Calculated properties

## Sc₃IrGaAl₂SnGe (Ima2, orthorhombic)
r2SCAN results
formation energy from the elements: -0.85 eV atom⁻¹

## Al₆P₄SbAs (C222, orthorhombic)
evGW@r2SCAN results
calculated energy band gap: 2.05 eV

## Ca₃NiMnO₆ (R3̄c, rhombohedral), -3.6% biaxial strain in the (11-20) plane
PBEsol results
remark: not the ground state
largest atomic spin magnetic moment: 2.530 μB
E(ε) − E(0): 28.02 meV/atom
half-trace of the in-plane stress tensor (compression negative): -11.42 GPa
experimental value: unstrained Ca3NiMnO6 (R-3c): ordered moment = 2.2 μB (for Mn, neutron powder diffraction)

## M-niobium(V) oxide, -2% uniaxial strain along [110]
PBEsol results
effective mass of electrons: 0.49 m_0
experimental value: Nb2O5 (α): electron mass = 4 m_e (oxygen-deficient, n-type, Seebeck effect)

## PtZn (Pmmn, orthorhombic)
mBEEF results
volume: 14.2 Å³ per atom
experimental value: PtZn (P4/mmm): volume = 14.40 Å³/atom (diffraction)

## Ba₂ScTaO₆ (P4/mmm, tetragonal), -1.5% uniaxial strain along [001]
r2SCAN results
volume: 13.9 Å³ per atom

## Li₂ZnBr₂I₂ (P1, triclinic), +1% uniaxial strain along [010]
r2SCAN results
effective mass of electrons: 0.42 m_0

## KMgBiI6 (P312), +1% biaxial strain in the (0001) plane
r2SCAN results
volume: 44.7 Å³ per atom